Crystal  Space group  System  Functional  Theoretical E_gap [eV]  measured
tetragonal intermetallic Ti₂Ag  I4/mmm  +2% uniaxial strain along [100]  PBEsol  0.0  -
trigonal strontium calcium fluoride (SrCa₂F₆)  P3̄1m  -  B3LYP+SOC  9.1  -
orthorhombic ordered Ga₀.₂₅In₀.₇₅P  Pmn2₁  -  HSE03  1.5  Ga0.25In0.75P (P63mc): band gap = 1.6 eV (nanostructure, 10 K, photoluminescence assigned to band-to-band emission)
ScAlN2  R3m  +1% uniaxial strain along [0001]  LDA  2.9  -
orthorhombic intermetallic Ca₆Ni₂PdIn₃  Cmmm  -  HSE06  0.0  -
tetragonal intermetallic NbMo₄Pt₂Al  P4̄m2  -  HSE06  0.0  -
hexagonal lanthana  P3̄m1  -  HSE06  5.3  band gap = 6.0 eV (indirect, approximate)
KBaP  F-43m  -  HSE06  1.8  -
Rb2CaF4  I4/mmm  -  LDA  5.7  -
hexagonal mercury(II) oxide  -  -  HSE06+D3(BJ)  2.1  HgO (Pnma): band gap = 2.2 eV (at an unstated temperature)
trigonal Al₃GaN₃As  P3m1  on the lattice of GaAl3N3Sb  HSE06  0.0  -
orthorhombic intermetallic YPtAg  Cmcm  -  vdW-DF-cx  0.0  -